{"compound": "CuZn2TeI3", "space_group": "Pmm2", "system": "(010) surface", "method": "r2SCAN+rVV10", "semilocal ionization energy [eV]": 5.56, "EA (semi-local DFT) [eV]": 4.39}
{"compound": "lead chromium vanadium oxide (Pb5Cr2V2O16)", "space_group": "C2, no. 5", "system": "(001)-oriented surface", "method": "r2SCAN+rVV10", "semilocal ionization energy [eV]": 6.03, "EA (semi-local DFT) [eV]": 3.60}
{"compound": "InSbO4", "space_group": "I41md", "system": "(100) surface", "method": "r2SCAN+rVV10", "semilocal ionization energy [eV]": 7.90, "EA (semi-local DFT) [eV]": 6.72}
{"compound": "KO3Sb", "space_group": "R-3, no. 148", "system": "(0001)-oriented surface", "method": "r2SCAN+rVV10", "semilocal ionization energy [eV]": 4.15, "EA (semi-local DFT) [eV]": 0.35}
{"compound": "HgGa2S4", "space_group": "I-42m", "system": "(100) surface", "method": "r2SCAN+rVV10", "semilocal ionization energy [eV]": 6.57, "EA (semi-local DFT) [eV]": 4.65}
{"compound": "BCuS4Si", "space_group": "I-4, no. 82", "system": "(001)-oriented surface", "method": "r2SCAN+rVV10", "semilocal ionization energy [eV]": 4.70, "EA (semi-local DFT) [eV]": 3.19}
{"compound": "GaGeLiO4", "space_group": "P4122, no. 91", "system": "(110)-oriented surface", "method": "r2SCAN+rVV10", "semilocal ionization energy [eV]": 6.89, "EA (semi-local DFT) [eV]": 3.24}
{"compound": "Nb2O13Se2Te", "space_group": "C2, no. 5", "system": "(001)-oriented surface", "method": "r2SCAN+rVV10", "semilocal ionization energy [eV]": 8.96, "EA (semi-local DFT) [eV]": 5.88}
{"compound": "ordered BSe0.5S0.5", "space_group": "C2/m, no. 12", "system": "(100)-oriented surface", "method": "r2SCAN+rVV10", "semilocal ionization energy [eV]": 5.14, "EA (semi-local DFT) [eV]": 3.05}
{"compound": "Th3N2S2F2", "space_group": "I-4m2", "system": "(001) surface", "method": "r2SCAN+rVV10", "semilocal ionization energy [eV]": 6.47, "EA (semi-local DFT) [eV]": 4.90}
{"compound": "Be7Te5Se2", "space_group": "P21", "system": "(100) surface", "method": "DFT-r2SCAN", "semilocal ionization energy [eV]": 5.48, "EA (semi-local DFT) [eV]": 2.67}
{"compound": "orthorhombic Cl3CsPb", "space_group": "Pnma, no. 62", "system": "(110)-oriented surface", "method": "r2SCAN+rVV10", "semilocal ionization energy [eV]": 5.55, "EA (semi-local DFT) [eV]": 2.82, "observed": "Cl3CsPb (Pnma): ionisation energy 6.8 eV (film, UPS aligned with DFT DOS)"}
{"compound": "TlAlSi3P4", "space_group": "Cm", "system": "(010) surface", "method": "r2SCAN+rVV10", "semilocal ionization energy [eV]": 4.48, "EA (semi-local DFT) [eV]": 3.74}
{"compound": "defect chalcopyrite CdGa2Se4", "system": "(100)-oriented surface", "method": "r2SCAN+rVV10", "semilocal ionization energy [eV]": 6.71, "EA (semi-local DFT) [eV]": 4.68}
{"compound": "TlAl3P2Se2", "space_group": "I-4m2", "system": "(001) surface", "method": "r2SCAN+rVV10", "semilocal ionization energy [eV]": 4.08, "EA (semi-local DFT) [eV]": 2.30}
{"compound": "OPb2S", "space_group": "P4/nmm, no. 129", "system": "(001)-oriented surface", "method": "r2SCAN+rVV10", "semilocal ionization energy [eV]": 4.45, "EA (semi-local DFT) [eV]": 2.90}